{"formula": "hexagonal YMn₆Sn₆ (Y166)", "sg": "P6/mmm", "case": "[0001] axis strained uniaxially by +1.2%", "xc": "PW91", "net spin moment [μB per atom]": 1.02}
{"formula": "tetragonal FeCoNi", "sg": "I4mm", "lab value": "Fe0.333Co0.333Ni0.333 (alloy, Fm-3m): saturation moment per atom = 1.702 μB (5 K, SQUID magnetometry)", "xc": "PBE", "net spin moment [μB per atom]": 1.64}
{"formula": "NiCoAl", "sg": "F-43m", "xc": "PBE", "remark": "doubtful", "net spin moment [μB per atom]": 0.44}
{"formula": "tetragonal VTaO₄", "sg": "I4₁md", "case": "+2% (001) biaxial strain, out-of-plane dimension fixed", "xc": "LDA", "net spin moment [μB per atom]": 0.33}